tetragonal TiIrCu₂ (P4/mmm)
functional: r²SCAN
room-temperature resistivity: 32.2 micro-ohm cm

Sc5In (P-62m)
functional: r²SCAN
room-temperature resistivity: 125.9 micro-ohm cm

LaCo2B2 (I4/mmm), at 12 GPa
functional: r²SCAN
room-temperature resistivity: 17.9 micro-ohm cm
expt.: LaCo2B2 (I4/mmm) at ambient pressure: resistivity = 70 μΩ cm (polycrystal, 300 K, DC four-probe)

rhombohedral LaPdCuGa (R3m)
functional: r²SCAN
room-temperature resistivity: 35.5 micro-ohm cm

Pt2PdSn (Pmmm), on the lattice of Pt2PdAl
functional: r²SCAN
room-temperature resistivity: 20.2 micro-ohm cm

tetragonal Ir₄Ga₃Ge (P4/mmm)
functional: PBEsol
room-temperature resistivity: 12.8 micro-ohm cm

SrAgGa3 (I4mm)
functional: r²SCAN
room-temperature resistivity: 16.1 micro-ohm cm

TiN (Cmcm), on the lattice of MoN
functional: r²SCAN
room-temperature resistivity: 32.1 micro-ohm cm
expt.: unstrained TiN (face-centred cubic, Fm-3m): resistivity = 21.7 μΩ cm

hexagonal PdAlO₂ (P6₃/mmc), using the PdGaO₂ cell parameters
functional: r²SCAN
room-temperature resistivity: 6.5 micro-ohm cm

IrAl (P3m1)
functional: r²SCAN
room-temperature resistivity: 20.4 micro-ohm cm

cubic Pd₂P (Fm3̄m), using the Cu₂P cell parameters
functional: PBEsol
room-temperature resistivity: 13.6 micro-ohm cm

tetragonal Hf₃ZrCN₃ (I4mm)
functional: r²SCAN
room-temperature resistivity: 14.1 micro-ohm cm

trigonal RuAu (P3̄m1)
functional: PBEsol
room-temperature resistivity: 15.9 micro-ohm cm

tetragonal MgScNi (I4mm)
functional: PBEsol
room-temperature resistivity: 17.0 micro-ohm cm

monoclinic VTi₃Si₂Ge₂ (Pm)
functional: r²SCAN
room-temperature resistivity: 43.9 micro-ohm cm

KHg2-type SrAl₂
functional: PBEsol
room-temperature resistivity: 27.6 micro-ohm cm